## Bi2CaHfO6 (R3), at 6 GPa
DFT-PBEsol results
average volume per atom: 13.9 Å^3/atom

## Al3Nb2Pt (P3m1)
r2SCAN-L results
average volume per atom: 16.5 Å^3/atom

## AlNaSe2 (P-3m1)
DFT-PBEsol results
average volume per atom: 20.8 Å^3/atom
lab value: AlNaSe2 (C2/c): volume = 24.88 Å³/atom (diffraction)

## HgZn5S3Se3 (P3m1)
DFT-PBEsol results
average volume per atom: 21.7 Å^3/atom

## Cl3K2Na (I4/mmm)
DFT (r2SCAN) results
average volume per atom: 28.4 Å^3/atom

## CdMg2O8Pt2Zn (Imm2)
MACE-MPA-0+D3(BJ) (machine-learned potential) results
average volume per atom: 11.7 Å^3/atom

## Ti4Bi2Sb5As (Amm2), -1.2% biaxial strain in the (010) plane
r2SCAN+D3(BJ)-ATM results
average volume per atom: 21.1 Å^3/atom

## Ba2In2O5 (P4/mmm)
TM results
average volume per atom: 16.4 Å^3/atom
lab value: Ba2In2O5 (Ima2): volume = 16.97 Å³/atom (diffraction)